First-principles data

Formula & Space group & Theory & Result & experimental value \\
\hline
KAgFe4O8 & R3m, #160 & r²SCAN+U & calculated direct gap E_g^dir 0.49 eV & - \\
Na2AuNbO2 & P-6m2 & DFT-r2SCAN & density 7.45 g/cm³; decomposition energy (negative if stable) 88 meV per atom; E_coh 4.62 eV atom⁻¹; total density of states (TDOS) at E_F 0.11 per eV per atom & - \\
KCrMo2O8 & P-3m1, #164 & DFT-r2SCAN & density 3.52 g/cm³; decomposition energy (negative if stable) -22 meV per atom; E_coh 5.45 eV atom⁻¹ & - \\
KMnIn2Cl5 & P4/mmm, #123 & r²SCAN+rVV10 & volume 29 Å³ per atom & - \\
AgFeCl6 & R3, #146 & r²SCAN+U+rVV10 & volume 24 Å³ per atom & - \\
bismuth orthoborate & P6322, #182 & r²SCAN+rVV10 & volume 13 Å³ per atom & BiBO3 (P21/c): volume 13.07 Å³/atom (diffraction) \\
RbAgHfF6 & Cmcm, #63 & DFT-HSE06 & calculated direct gap E_g^dir 5.28 eV & - \\
ThSiAs & P4/nmm, #129 & r²SCAN+rVV10 & ΔE_f -0.8 eV atom⁻¹ & - \\
CuFeSe2 & I-42d & DFT-HSE06 & calculated bandgap 1.5 eV & - \\
antiperovskite K3OCl & - & DFT-HSE06 & calculated direct gap E_g^dir 2.25 eV & - \\
Ca3InGeI5 & P3m1, #156 & optB86b-vdW & volume 37 Å³ per atom & - \\
Zr2BBr2 & R-3m, #166 & r²SCAN+rVV10 & density 5.57 g/cm³; decomposition energy (negative if stable) -84 meV per atom; E_coh 5.60 eV atom⁻¹; total density of states (TDOS) at E_F 0.24 per eV per atom & - \\
Sr4Mn2Ga2O11 & Cmmm & DFT-r2SCAN & density 5.69 g/cm³; decomposition energy (negative if stable) 100 meV per atom; E_coh 5.18 eV atom⁻¹ & - \\
HgPt2I6 & Pc, #7 & r²SCAN+rVV10 & ΔE_f -0.2 eV atom⁻¹ & - \\
LaCu2 & P6/mmm, #191 & DFT-PBE & B_0 67 GPa & - \\
barium iron tantalate & Fm-3m, #225 & r²SCAN+U & density 7.54 g/cm³; decomposition energy (negative if stable) -56 meV per atom & - \\